First-principles data

With r2SCAN, we obtain for BaMg6Ag4 (P-6m2) an a-axis lattice constant of 7.913 Å, a lattice parameter c of 4.604 Å, a density of 4.753 g/cm^3, a mean NN distance of 2.875 Å, a minimum first-shell coordination distance d_min of Ag of 2.737 Å and a distance from Ag to its farthest first-shell neighbor of 2.958 Å. As measured, Ba2ZnWO6 (Fm-3m) has a = 8.116 Å. With PBEsol, we obtain for Ba2ZnWO6 (Fm-3m) an a-axis lattice constant of 8.089 Å, a density of 7.779 g/cm^3 and a mean NN distance of 2.135 Å. In experiments on TiSOCl6 (P-1), a = 6.179, b = 7.675, c = 10.714 Å (140 K, X-ray diffraction, on the paper's own axes). With r²SCAN+D3(BJ), we obtain for TiSOCl6 (P-1) (pressurized to 2 GPa) an a-axis lattice constant of 5.844 Å, a lattice constant b of 7.254 Å, a lattice parameter c of 10.47 Å, a density of 2.624 g/cm^3, a mean NN distance of 2.027 Å and a minimum first-shell coordination distance d_min of Ti of 2.177 Å. Experiment gives Mo6Co7 (μ, R-3m) at ambient pressure a = 4.762, c = 25.61 Å. With PBEsol, we obtain for μ-Mo6Co7 (pressurized to 3 GPa) an a-axis lattice constant of 4.672 Å, a lattice parameter c of 25.05 Å, a density of 10.40 g/cm^3, a mean NN distance of 2.437 Å, a minimum first-shell coordination distance d_min of Co of 2.331 Å and a distance from Co to its farthest first-shell neighbor of 2.818 Å. Experiment gives COS (F0_2, R3m) at ambient pressure a = 6.21, c = 5.87 Å (below 135 K). Calculations on COS (R3m) (at 1 GPa) with HSE06+D3 yield an a-axis lattice constant of 6.013 Å, a lattice parameter c of 5.739 Å, a density of 1.665 g/cm^3, a mean NN distance of 1.289 Å, a minimum first-shell coordination distance d_min of C of 1.161 Å and a distance from C to its farthest first-shell neighbor of 1.161 Å. Calculations on Cd3SeTe2 (I4/mmm) (pressurized to 3 GPa) with r2SCAN yield an a-axis lattice constant of 4.146 Å, a lattice parameter c of 17.70 Å, a density of 7.329 g/cm^3, a mean NN distance of 2.860 Å and a mean distance between the cadmium site and the 6 closest atoms of 2.939 Å. In experiments on unstrained TiCoGe (Fe2P type, P-62m), a = 6.222, c = 3.728 Å. Calculations on TiCoGe (P-62m) (+0.8% axial strain in the [0001] direction) with PBEsol yield an a-axis lattice constant of 6.070 Å, a lattice parameter c of 3.750 Å, a density of 7.470 g/cm^3, a mean NN distance of 2.438 Å, a minimum first-shell coordination distance d_min of Co of 2.354 Å and a distance from Co to its farthest first-shell neighbor of 2.957 Å. When unstrained GeSe3 (amorphous) is measured, the density is 4.355 g/cm³ (293 K). With r²SCAN+rVV10, we obtain for GeSe3 (P21/m) (+0.8% biaxial strain in the (001) plane) an a-axis lattice constant of 5.689 Å, a lattice constant b of 3.945 Å, a lattice parameter c of 9.322 Å, a density of 5.151 g/cm^3, a mean NN distance of 2.399 Å and a minimum first-shell coordination distance d_min of Ge of 2.599 Å.